Measurements on Fe (Fm-3m) find a volume of 11.89 Å³/atom (diffraction). According to r2SCAN, fcc Fe (Fm-3m) (remark: not the ground state; doubtful) has a V/N of 12.3 Å^3/atom.
According to LDA, I on the Te site in tetragonal Mg2TeSe (P-4m2) (site fraction 1/8) has a calculated maximum gap around the Fermi energy of 1.781 eV and a calculated energy gap between occupied and unoccupied states of 0.000 eV.
At the PBE+D3(BJ) level, MoReS4 (Cm) shows a length of lattice vector a of 12.15 Å, a unit-cell parameter b of 3.119 Å, a unit-cell parameter c of 5.462 Å, a calculated density of 6.661 g/cm^3, an average nearest-neighbour interatomic distance of 2.386 Å and a ∠(a, c) of the conventional cell of 98.74 deg.
At the PBE level, Cu on the Mg site in rhombohedral MgCd3S4 (magnesium cadmium sulfide) (R3m) (site fraction 1/4) (remark: doubtful) shows a total magnetic moment per cell of 0.949 μ_B.
According to r2SCAN, tetragonal Sr4As2O(100) surface (I4/mmm) (film thickness 4.9 Å) (remark: doubtful: it includes the strain energy of another functional's geometry) has a specific surface energy of 0.63 J/m2.
According to PBEsol, trigonal MgCd3Zn2O6 (magnesium cadmium zinc oxide) (P3m1) has a calculated density of 7.229 g/cm^3, an average nearest-neighbour interatomic distance of 2.210 Å, a length of lattice vector a of 3.151 Å, a unit-cell parameter c of 15.71 Å, an average distance d_avg from Mg to the 6 nearest atoms of 2.152 Å and an average distance d_avg from Cd to the 6 nearest atoms of 2.330 Å.
According to revTPSS, a neutral P monovacancy in trigonal Cd2PI (P3m1) (36 atoms/cell) (remark: doubtful: the moment doesn't fit the electron count, so bands are partly filled on this k-mesh) has a total magnetic moment per cell of 0.750 μ_B and a maximum local spin moment of 0.057 μ_B.
According to HSE06, monoclinic In3GaTe2Se2(100) surface (C2) (film thickness 8.1 Å) (remark: doubtful: the cells may differ in a second way, such as a distortion that only some of them made, so their differences needn't come from the stated change) has a calculated band-gap energy of 0.94 eV.
At the PET-OMAD-S (machine-learned potential) level, the (11-20) surface of GeSiC (P3m1) (5.0 Å film) shows a specific surface energy of 1.10 J/m2.
Experiment gives Ta2O5 (phase not stated) an electron affinity of 3.3 eV. According to HSE06@PBE, the (010) surface of Ta2O5 (Cmmm) (19.7 Å film) has an electron affinity (EA) of 3.98 eV.
According to PBEsol, Sc on the Al site in B2 AlRu (3.7% Sc doping) has a DOS within ~0.4 eV of E_F of 0.718 states/eV per atom.
According to r2SCAN, the (11-20) surface of rhombohedral SnGe (tin germanide) (R-3m) (slab thickness 6.6 Å, H-passivated) has an ionization potential of 4.86 eV.
In experiments on NaInO2 (R-3m), the band gap is 3.9 eV (rhombohedral delafossite, powder, diffuse reflectance spectroscopy). According to HSE06@PBE, NaInO2 (R-3m) has a calculated maximum gap around the Fermi energy of 3.489 eV and a calculated energy gap between occupied and unoccupied states of 3.489 eV.
According to RPBE, Te on the I site in rocksalt potassium iodide (site fraction 1/16) has a total magnetic moment per cell of 1 μ_B and a maximum local spin moment of 0.336 μ_B.
According to r2SCAN, monoclinic SnPb2Ge8Si3 (Cm) (remark: doubtful) has a DOS within ~0.4 eV of E_F of 0.096 states/eV per atom.
At the PBE level, the (100) surface of WTiO4 (Imm2) (4.0 Å film) shows a net magnetic moment μ of 0.31 μB/atom.